First-principles data

Mg3CdZn2O6 in P3m1 | PBE0@PBE | theoretical smallest direct gap: 3.201 eV
monoclinic NiAg₃Al₃ in #8 | PBE | atomic volume: 15.6 Å^3/atom
cubic Mg₂CdPb in #216 | PET-OMat-S (machine-learned potential) | formation energy per atom: -0.01 eV atom⁻¹
tetragonal BaNi₂As₂, -1.5% axial strain in the [001] direction | MACE-MPA-0 (machine-learned potential) | atomic volume: 20.1 Å^3/atom
Sn4GeSi3 in Pmm2 | PBE | atomic volume: 28.2 Å^3/atom
GaAlO3 in Cm, +2.25% biaxial strain in the (001) plane | HSE06@PBE | theoretical smallest direct gap: 4.794 eV; vs experiment: GaAlO3 (alloy, R-3c): band gap = 6.45 eV (film, XPS energy-loss onset)
trigonal ScGaAl₂O₆ in #164 | PBE | elastic constant C13: 121.9 GPa | elastic constant C33: 319.9 GPa | elastic constant C44: 123.2 GPa | Poisson's ratio from the Hill-averaged bulk and shear moduli: 0.282 | longitudinal acoustic velocity (polycrystalline average): 8.770 km s⁻¹ | polycrystalline shear wave velocity: 4.835 km s⁻¹
trigonal GaAl₅P₃As₃ in #156, biaxial ε∥ = -2%, (0001) plane | r2SCAN+rVV10 | effective mass of electrons: 0.32 m₀
Co4Al3Fe in P4/mmm, P4/mmm order with 50% unlike pairs | PBE | atomic volume: 11.6 Å^3/atom
InSe in I4/mcm | PBE (remark: without LO-TO splitting) | highest-frequency Γ mode without LO–TO splitting: 220 1/cm; vs experiment: InSe (gamma (layered), R3m): highest zone-centre phonon = 227 cm⁻¹ (Raman)
Cs2LiInCl6 in R-3m, -0.8% biaxial strain in the (0001) plane | r²SCAN | effective mass of electrons: 0.83 m₀
orthorhombic CoNi₃Si₈ in #65, +0.8% axial strain in the [010] direction | PET-MAD-S 1.6 (machine-learned potential) | atomic volume: 12.8 Å^3/atom
θ-Al₂O₃ in #12, +1% axial strain in the [001] direction | PBE | atomic volume: 9.7 Å^3/atom; vs experiment: unstrained Al2O3 (C2/m): volume = 9.37 Å³/atom (diffraction)
cubic TiO₂ in #227 | LDA | theoretical E_gap: 3.37 eV; vs experiment: TiO2 (anatase, I41/amd): band gap = 3.2 eV (bulk)
monoclinic BaSnS₂ in #14 | LDA | theoretical E_gap: 1.61 eV; vs experiment: band gap = 2.4 eV (monoclinic)
rhombohedral ScGaN₂ in #166 | PBEsol | atomic volume: 10.3 Å^3/atom
orthorhombic Fe₁₄CoNi in #65 | PBEsol | magnetic moment per atom: 2.19 μB per atom
monoclinic Fe₃CoB₄ in #6 | r²SCAN (remark: doubtful: it includes the strain energy of another functional's geometry) | formation energy per atom: -0.22 eV atom⁻¹
tetragonal Ga₂AlSb₃ in #119 | AM05 | effective mass of electrons: 0.03 m₀
tetragonal HgCdSTe in #115, constrained to the HgZnSTe lattice | HSE06 | theoretical E_gap: 0.67 eV
SnWO5 in Cc, at 6 GPa | r²SCAN (remark: doubtful) | average nearest-neighbour interatomic distance: 1.867 Å | maximum first-shell Sn–neighbour separation r_max: 2.202 Å
cubic Laves phase LuAl2 in Fd-3m | PBE | mean density of states in a window of roughly ±0.2 eV centred on EF: 0.584 states/eV per atom | GH: 62.12 GPa | modulus of elasticity (Hill average): 149.5 GPa | elastic constant C11: 180.2 GPa | elastic constant C12: 35.76 GPa | elastic constant C44: 56.17 GPa
orthorhombic Te₂MoO₉ in #65 | PBE | theoretical E_gap: 0.21 eV
HfTe5 in Cmcm | SevenNet-0+D3(BJ) (machine-learned potential) | atomic volume: 31.5 Å^3/atom; vs experiment: volume = 32.95 Å³/atom (diffraction)
hexagonal LiC in #187 | PBEsol | mean density of states in a window of roughly ±0.2 eV centred on EF: 0.312 states/eV per atom | relative total energy (Immm phase taken as zero): 1515 meV atom⁻¹
tetragonal La₂PtVO₆ in #123 | PBE | theoretical E_gap: 0.00 eV
cubic vacancy-ordered double perovskite Rb₂SnI₆, biaxial ε∥ = -2.4%, (001) plane | PBE | atomic volume: 45.5 Å^3/atom; vs experiment: unstrained Rb2SnI6 (Fm-3m): volume = 43.36 Å³/atom (diffraction)
Mo2AsP in P-6m2 | PBEsol | ρ: 8.263 g/cm^3 | average nearest-neighbour interatomic distance: 2.464 Å | cell length a: 3.254 Å | cell parameter along the c axis: 6.528 Å | ⟨d⟩ from the Mo site to its 6 NNs: 2.489 Å
B20 CoSi in P213 | LDA | GH: 129.0 GPa | modulus of elasticity (Hill average): 329.6 GPa | elastic constant C11: 414.1 GPa | elastic constant C12: 164.1 GPa | elastic constant C44: 131.7 GPa; vs experiment: C11 = 345.3 GPa (single crystal, 300 K), C12 = 131.3 GPa (single crystal, 300 K), C44 = 118.5 GPa (single crystal, 6.5 K, sound velocities)
Zr3Si3N8 in R3, -3% biaxial strain in the (0001) plane | MACE-MPA-0 (machine-learned potential) | atomic volume: 11.5 Å^3/atom
rhombohedral InB₂P₃ in #146, (112̄0) in-plane biaxial strain of +2%, no out-of-plane cell relaxation | PBE+D3 | effective mass of electrons: 0.41 m₀
hexagonal Hf₂N₂S in #194, biaxial ε∥ = -1.5%, (0001) plane | PET-OMat-S (machine-learned potential) (remark: without LO-TO splitting) | highest-frequency Γ mode without LO–TO splitting: 639 1/cm